First-principles data

monoclinic Ga6P3Sb2As (space group C2, no. 5); PET-OMAD-S (machine-learned potential); longitudinal speed of sound in a polycrystal: 4.778 km/s; transverse speed of sound in a polycrystal: 2.728 km/s; elastic Debye temperature: 316.9 K
cubic TiBaO3; DFT (LDA); longitudinal speed of sound in a polycrystal: 7.577 km/s; transverse speed of sound in a polycrystal: 4.454 km/s; elastic Debye temperature: 636.9 K; vs experiment: TiBaO3 (P4mm): longitudinal speed of sound = 5.64 km/s, transverse speed of sound = 3.03 km/s (293 K, sample density 5.5 g/cm3)
RbCdF3 (space group Pm-3m); DFT-PBE; longitudinal speed of sound in a polycrystal: 4.290 km/s; transverse speed of sound in a polycrystal: 2.216 km/s; elastic Debye temperature: 280.6 K; vs experiment: longitudinal speed of sound = 4.387 km/s (perovskite (cubic), 298 K, Hill average from single-crystal constants, ultrasonic pulse), transverse speed of sound = 2.274 km/s (cubic perovskite, 298 K, Hill average of single-crystal elastic constants, ultrasonic pulse), Debye temperature = 294.5 K (perovskite (cubic), 298 K, from elastic constants, from room-temperature elastic constants, Hill average)
diamond-cubic Ge (space group Fd-3m); DFT (LDA); longitudinal speed of sound in a polycrystal: 5.178 km/s; transverse speed of sound in a polycrystal: 3.182 km/s; elastic Debye temperature: 374.0 K; vs experiment: longitudinal speed of sound = 5.295 km/s (cubic, 0 K), transverse speed of sound = 3.207 km/s (cubic, 0 K), Debye temperature = 373 K (compiled low-temperature limit)